{"formula": "tetragonal thorium silicide Th₃Si₂", "sg": "P4/mbm", "xc": "SevenNet-l3i5 (machine-learned potential)", "volume [A^3/atom]": 25.6, "measured": "volume = 25.50 Å³/atom (diffraction)"}
{"formula": "AlPS4", "sg": "P-42c", "case": "+1% biaxial strain in the (001) plane", "xc": "rev-vdW-DF2", "volume [A^3/atom]": 24.3, "measured": "unstrained AlPS4 (P222): volume = 23.99 Å³/atom (diffraction)"}
{"formula": "trigonal CGe₂Si₂Zr", "sg": "P3m1", "xc": "AM05", "volume [A^3/atom]": 16.2}
{"formula": "monoclinic indium aluminum phosphide InAl₅P₆", "sg": "Cm", "xc": "PBE", "volume [A^3/atom]": 21.7}
{"formula": "rhombohedral Ga₂GeIn₂Te₅", "sg": "R3m", "case": "(0001) biaxial strain, ε = -0.5%", "xc": "PBEsol", "volume [A^3/atom]": 26.5}
{"formula": "Fe3Si", "sg": "Pm-3m", "xc": "PBE", "volume [A^3/atom]": 11.5, "measured": "Fe3Si (Fm-3m): volume = 11.24 Å³/atom (diffraction)"}
{"formula": "trigonal indium scandium nitride InSc₂N₃", "sg": "P-3m1", "xc": "PBE", "volume [A^3/atom]": 11.9}
{"formula": "CsYHgSe3", "sg": "Cmcm", "case": "+2% biaxial strain in the (001) plane", "xc": "LDA", "volume [A^3/atom]": 30.2, "measured": "unstrained CsYHgSe3 (Cmcm): volume = 30.65 Å³/atom (153 K, diffraction)"}
{"formula": "monoclinic yttrium niobate", "sg": "P2/c", "xc": "SevenNet-l3i5 (machine-learned potential)", "volume [A^3/atom]": 12.7, "measured": "YNbO4 (C2/c): volume = 12.36 Å³/atom (diffraction)"}
{"formula": "CdI2-type titanium ditelluride", "xc": "LDA", "volume [A^3/atom]": 24.3, "measured": "volume = 26.76 Å³/atom (diffraction)"}
{"formula": "CaCuP", "sg": "P63/mmc", "xc": "SevenNet-l3i5 (machine-learned potential)", "volume [A^3/atom]": 18.6}
{"formula": "orthorhombic tungsten molybdenum oxide WMoO₆", "sg": "Amm2", "case": "+3% strain applied along the [010] axis", "xc": "PBE", "volume [A^3/atom]": 14.7}
{"formula": "trigonal Pt₂S₃Se₃Sn", "sg": "P3m1", "case": "+1.5% strain applied along the [11-20] axis", "xc": "rev-vdW-DF2", "volume [A^3/atom]": 21.1}
{"formula": "hexagonal Cr₂GeP", "sg": "P-6m2", "xc": "PBE", "volume [A^3/atom]": 13.0}
{"formula": "wurtzite ZnS", "sg": "P63mc", "xc": "PBE", "volume [A^3/atom]": 20.1, "measured": "volume = 19.81 Å³/atom (diffraction)"}
{"formula": "WNbS4", "sg": "P-3m1", "xc": "vdW-DF-cx", "volume [A^3/atom]": 18.2}